First-principles data

[r2SCAN meta-GGA] strontium ruthenium germanide SrRu2Ge2 in I4/mmm, No. 139: lattice parameter a = 4.320 angstrom, lattice constant c = 10.33 angstrom, density = 7.497 g/cc, avg. NN distance r_NN = 2.617 angstrom, mean Ge–neighbor distance (4 nearest neighbors) = 2.429 angstrom
[r2SCAN meta-GGA] CuIn2PSe2 in I-4m2, No. 119, at 2 GPa: lattice parameter a = 4.111 angstrom, lattice constant c = 17.22 angstrom, density = 5.500 g/cc, avg. NN distance r_NN = 2.464 angstrom, shortest P–neighbor distance in the first coordination shell = 2.526 angstrom, maximum distance from P to its first-shell neighbors = 2.526 angstrom
[r2SCAN meta-GGA] CNRu2Ti2 in Imm2, No. 44: lattice parameter a = 4.129 angstrom, unit-cell parameter b = 4.230 angstrom, lattice constant c = 8.119 angstrom, density = 7.586 g/cc, avg. NN distance r_NN = 2.003 angstrom
[DFT (PBEsol)] gold indium selenide AuInSe2 in C2, No. 5: lattice parameter a = 6.125 angstrom, unit-cell parameter b = 6.028 angstrom, density = 7.637 g/cc, avg. NN distance r_NN = 2.489 angstrom, conventional unit-cell parameter β = 91.12 deg
[r2SCAN meta-GGA] silver mercury indium sulfide AgHg2InS4 in I-42m, No. 121, +2% uniaxial strain along [001]: lattice parameter a = 5.859 angstrom, lattice constant c = 11.83 angstrom, density = 6.150 g/cc, avg. NN distance r_NN = 2.516 angstrom, shortest In–neighbor distance in the first coordination shell = 2.486 angstrom, maximum distance from In to its first-shell neighbors = 2.486 angstrom
[r2SCAN meta-GGA] Cd4SeTe3 in Amm2: lattice parameter a = 4.566 angstrom, unit-cell parameter b = 9.130 angstrom, lattice constant c = 12.89 angstrom, density = 5.633 g/cc, avg. NN distance r_NN = 2.751 angstrom
[HSE06 hybrid DFT] O5SW2 in P4mm, No. 99, +1.5% biaxial strain in the (110) plane: lattice parameter a = 5.207 angstrom, density = 5.038 g/cc, avg. NN distance r_NN = 1.866 angstrom, maximum distance from W to its first-shell neighbors = 2.102 angstrom, strain perpendicular to the (110) plane = 0.143 %
[r2SCAN meta-GGA] Li2S3Si in Cmc21, No. 36, at 2 GPa: lattice parameter a = 11.44 angstrom, unit-cell parameter b = 6.646 angstrom, lattice constant c = 5.900 angstrom, density = 2.045 g/cc, avg. NN distance r_NN = 2.188 angstrom, shortest Li–neighbor distance in the first coordination shell = 2.375 angstrom [observed: Li2S3Si (Cmc21): a = 11.664, b = 6.735, c = 5.926 Å (300 K, powder X-ray diffraction, on the paper's own axes); Li2S3Si (equilibrium orthorhombic, Cmc21) at ambient pressure: density = 1.97 g/cm³ (calculated from lattice parameters)]
[r2SCAN meta-GGA] potassium zinc phosphide KZnP in P63/mmc, No. 194: lattice parameter a = 4.059 angstrom, lattice constant c = 10.15 angstrom, density = 3.106 g/cc, avg. NN distance r_NN = 2.714 angstrom [observed: a = 4.09, c = 10.14 Å (diffraction)]
[r2SCAN meta-GGA] AgInCl4 in I-4, at 3 GPa: lattice parameter a = 5.292 angstrom, lattice constant c = 10.79 angstrom, density = 4.005 g/cc, avg. NN distance r_NN = 2.397 angstrom, shortest In–neighbor distance in the first coordination shell = 2.372 angstrom, maximum distance from In to its first-shell neighbors = 2.372 angstrom
[HSE06 hybrid DFT] potassium iridium sulfide KIrS2 in R3m, No. 160: lattice parameter a = 3.679 angstrom, lattice constant c = 20.55 angstrom, density = 6.108 g/cc, avg. NN distance r_NN = 2.575 angstrom, shortest K–neighbor distance in the first coordination shell = 3.096 angstrom, maximum distance from K to its first-shell neighbors = 3.980 angstrom
[r2SCAN meta-GGA] Fe2GaNi inverse Heusler alloy: lattice parameter a = 5.722 angstrom, density = 8.511 g/cc, avg. NN distance r_NN = 2.478 angstrom [observed: a = 5.776 Å (inverse Heusler, Hg2CuTi type, XRD refinement)]